PET-OMAD-S (machine-learned potential) run on W2Rh9Zn (P4/mmm) finished: bulk elastic modulus = 264 GPa
r2SCAN meta-GGA run on ordered ScSi0.5Ge0.5 (Pm) finished: mean atomic volume = 19 Å3/atom
MACE-MPA-0 (machine-learned potential) run on Cu3Au-type Cu3Pd, Ge_Pd, site fraction 1/8 finished: ΔE_sub = 0.4 eV
r2SCAN-L run on Zn5CuIr2 (I4/mmm), Pd_Ir, site fraction 1/8 (remark: doubtful: it includes the strain energy of another functional's geometry) finished: ΔE_sub = -0.4 eV
r2SCAN meta-GGA run on Ag2PtY (100) surface (I4/mmm), d_slab = 4.0 Å finished: vacuum work function = 3.4 eV
DFT (PBEsol) run on monoclinic Cu2SiS3 (010) surface, d_slab = 16.6 Å finished: E_vac − E_CBM = 4.6 eV
DFT-LDA run on hexagonal LiO (P63/mmc), Ag_Li (site 2 of 2), site fraction 1/16 finished: ΔE_sub = 6.2 eV
vdW-DF3-opt2 run on ordered Sn0.125Ge0.875 (R3), In_Ge (site 1 of 3), site fraction 1/28 finished: mean density of states in a window of roughly ±0.4 eV centred on E_F = 0.258 states/eV per atom
r2SCAN meta-GGA run on Cu5Ag2Ni (R3m) finished: mean density of states in a window of roughly ±0.4 eV centred on E_F = 0.438 states/eV per atom, spin polarisation near the Fermi level = -26.29 %, largest single-site spin moment (m_max) = 0.436 μ_B
WC run on SnZrS3Se (C2/m), neutral S_Sn (next to 6 S), 24-atom supercell, elemental reference states (remark: doubtful: it includes the strain energy of another functional's geometry) finished: ΔE_f = 2.5 eV
SG4 run on Zn2MgO3 (P-3m1) finished: calculated widest band gap in the vicinity of the Fermi level = 1.495 eV, calculated highest occupied to lowest unoccupied eigenvalue gap = 1.495 eV; vs experiment: Zn2MgO3 (alloy, P63mc): band gap = 3.99 eV (film, optical transmission)
optPBE-vdW run on GaIrFe (P-62m) finished: net magnetic moment μ = 1.0 Bohr magnetons per atom
HSE06 hybrid DFT run on Mg2PN3 (Cmc21), Be_Mg, site fraction 1/16 finished: calculated widest band gap in the vicinity of the Fermi level = 5.192 eV, calculated highest occupied to lowest unoccupied eigenvalue gap = 5.192 eV; vs experiment: undoped Mg2PN3 (Cmc21): band gap = 5.0 eV (powder, diffuse reflectance)
optB86b-vdW run on Pd2BaSb2 (100) surface (P4/nmm), d_slab = 9.4 Å finished: calculated band gap E_g = 0.0 eV
DFT (PBEsol) run on CuAu4Pd3 (C2/m), neutral V_Au (next to 4 Au, 3 Cu and 5 Pd), 32-atom supercell, elemental reference states finished: ΔE_f = 1.5 eV
r2SCAN meta-GGA run on SnVS4 (P21/c), neutral S_V, 24-atom supercell, elemental reference states (remark: doubtful) finished: ΔE_f = 4.4 eV
HSE06 hybrid DFT run on SnTiPb2O6 (R3), Bi_Pb (site 2 of 2), site fraction 1/8 finished: calculated widest band gap in the vicinity of the Fermi level = 2.974 eV, calculated highest occupied to lowest unoccupied eigenvalue gap = 0.065 eV, total spin moment per cell = 1 μ_B, largest single-site spin moment (m_max) = 0.226 μ_B
rVV10 run on SnS (P21/m), neutral S vacancy, 32-atom cell finished: calculated widest band gap in the vicinity of the Fermi level = 0.445 eV, calculated highest occupied to lowest unoccupied eigenvalue gap = 0.445 eV; vs experiment: undoped SnS (orthorhombic, Pnma): band gap = 1.08 eV (single crystal, 300 K, indirect, optical absorption)
r2SCAN+SOC run on B6N3P2As (P3m1), neutral N_P (site 2 of 2), 48-atom simulation cell finished: mean density of states in a window of roughly ±0.4 eV centred on E_F = 0.034 states/eV per atom
BEEF-vdW run on Sn7Ru2La3 (P2/m), Ga_Sn (site 2 of 4), site fraction 1/14 finished: mean density of states in a window of roughly ±0.4 eV centred on E_F = 0.684 states/eV per atom
DFT (PBEsol) run on InAgGeO4 (100) surface (I-4), d_slab = 13.5 Å finished: calculated band gap E_g = 0.7 eV
r2SCAN+D3(BJ)-ATM+SOC run on La3CaSe4 (Cmmm), neutral Se_i, 32-atom simulation cell finished: mean density of states in a window of roughly ±0.4 eV centred on E_F = 0.433 states/eV per atom
r2SCAN meta-GGA run on VAg3Te4 (Pmn21), Mo_V, site fraction 1/4 finished: total spin moment per cell = 1 μ_B, largest single-site spin moment (m_max) = 1.161 μ_B
r2SCAN meta-GGA run on Sr4Mg3Zn2, (110) film, about 8 Å thick (on the ordered crystal's own axes), with Cd for the outermost Zn finished: vacuum work function = 2.7 eV